First-principles data

ScIn2N3 (P-3m1) | DFT-PBEsol | Debye temperature derived from elastic moduli 561.3 K
GaAl6As5P2 (R3m) | DFT-PBEsol | bulk modulus K 76 GPa
LuInGa2N4 (I-4) | r2SCAN+D3(BJ)-ATM | heat of formation -0.77 eV atom⁻¹
HgZnSeS (Cc), uniaxial strain ε = +1.2% along [010] | DFT-r2SCAN (remark: without LO-TO splitting) | ω_max(Γ) 303 1/cm
CuGaI4 (I-4), at 2 GPa | DFT-HSE06 | calculated Eg (direct) 2.949 eV
Ba3V2O8 (R-3m), -1.5% (0001) biaxial strain | DD-r2SCANH | calculated Eg (direct) 6.850 eV [lab value: unstrained Ba3V2O8 (R-3m): band gap 3.8 eV (powder, diffuse reflectance)]
AgSbF4 (P4/mmm) | DFT-PBEsol | heat of formation -1.81 eV atom⁻¹
La5YAu4Cd2 (I4mm) | r2SCAN+SOC | DOS near EF (about ±0.4 eV) 0.837 states/eV per atom
Mg2Zn3SSe4 (R3m) | LDA+U | calculated Eg (direct) 1.549 eV
Na2SnO3 (C2/c) | AM05 | direction-averaged optical dielectric constant 3.003 | static refractive index n(0) averaged over directions 1.733
NaGaH4 (F-43m) | r2SCAN+D4 | total (electronic + ionic) dielectric constant 18.6
MgCdSn2P4 (I-4) | PET-OMat-S (machine-learned potential) | atomic volume 25.9 Å³/atom
InAl5Sb6 (C222) | WC (remark: doubtful: it includes the strain energy of another functional's geometry) | heat of formation -0.12 eV atom⁻¹
Zr2CO (Pmma), on the lattice of Zr2CN | DFT-r2SCAN | mean nearest-neighbour distance 2.293 Å | O-site bond length averaged over the 6 nearest neighbours 2.355 Å
TiRhGe (P63/mmc) | DFT-r2SCAN | phonon-limited in-plane resistivity ρab at 300 K 39.07 μΩ·cm | c-axis resistivity due to electron-phonon scattering at 300 K 11.50 μΩ·cm | electron-phonon coupling parameter 0.576 | electronic mean free path at T = 300 K 4.387 nm
LiBC4N4 (P-43m) | DFT-r2SCAN | total (electronic + ionic) dielectric constant 2.7
K3AgAu2Cl6 (C2/m) | DFT-PBEsol | polycrystalline transverse sound velocity 0.643 km s⁻¹ | Debye temperature derived from elastic moduli 65.22 K
Ge3Si7 (R3m) | GFN1-xTB (tight binding) | atomic volume 22.6 Å³/atom
YNi4Al (Cmmm) | DFT-PBEsol | room-temperature resistivity 12.7 μΩ·cm
Ta2Pd (I4/mcm) | DFT-r2SCAN | atomic volume 17.3 Å³/atom
τ-MnAl (P4/mmm), +1% uniaxial strain along [100] | DFT (LDA) | lowest ω_opt(Γ) (< 0 if imaginary) 318.0 1/cm
Pb2Zn4S5Se (R3m) | DFT-HSE06 | mass density 5.108 g/cm3 | mean nearest-neighbour distance 2.449 Å | lattice constant a 3.955 Å | lattice constant c 65.88 Å | Pb-site bond length averaged over the 4 nearest neighbours 2.857 Å
WAuSe4 (P2/m), constrained to the CrAuSe4 lattice | rVV10+SOC | DOS near EF (about ±0.4 eV) 0.478 states/eV per atom
SrCaHf2O6 (Pmc21) | DFT-PBEsol | arithmetic mean of the Voigt and Reuss shear moduli 94.03 GPa | Hill Young's modulus EH 236.7 GPa | Hill-averaged Poisson ratio 0.259 | polycrystalline P-wave velocity 6.245 km s⁻¹ | polycrystalline transverse sound velocity 3.564 km s⁻¹
HgWO4 (I41/a) | r2SCAN+rVV10 | atomic volume 12.8 Å³/atom [lab value: HgWO4 (C2/c): volume 13.47 Å³/atom (295 K, diffraction)]
Li3Tl (Fm-3m), +1% (111) biaxial strain | rev-vdW-DF2 | lowest ω_opt(Γ) (< 0 if imaginary) 175.8 1/cm
Mo2CrMn3 (R-3m), +1% biaxial strain in the (0001) plane | vdW-DF-cx | DOS near EF (about ±0.2 eV) 1.481 states/eV per atom | strain energy Es 3.771 meV per atom | mean in-plane normal stress in the tension-positive convention 4.662 GPa
Al2AsSb (P-4m2) | DFT-PBEsol | heat of formation -0.24 eV atom⁻¹
SrAuZn2Ge (I4mm) | PET-OMat-S (machine-learned potential) | heat of formation -0.47 eV atom⁻¹
Li10N3Br (P-6m2), +2% (0001) biaxial strain | DFT-HSE06 | lattice constant a 7.480 Å | lattice constant c 3.830 Å | mass density 1.712 g/cm3 | mean nearest-neighbour distance 2.049 Å | minimum first-shell distance around Br 2.914 Å | d_max from Br to its first coordination shell 2.914 Å [lab value: unstrained Li10N3Br (P-6m2): a = 7.416, c = 3.865 Å (powder X-ray diffraction)]
In4AlN2As3 (R3m), constrained to the Ga4AlN2As3 lattice | DFT-PBEsol | DOS near EF (about ±0.2 eV) 0.162 states/eV per atom
Mg3Zn2In (P4/mmm) | DFT-HSE06 | DOS near EF (about ±0.2 eV) 0.314 states/eV per atom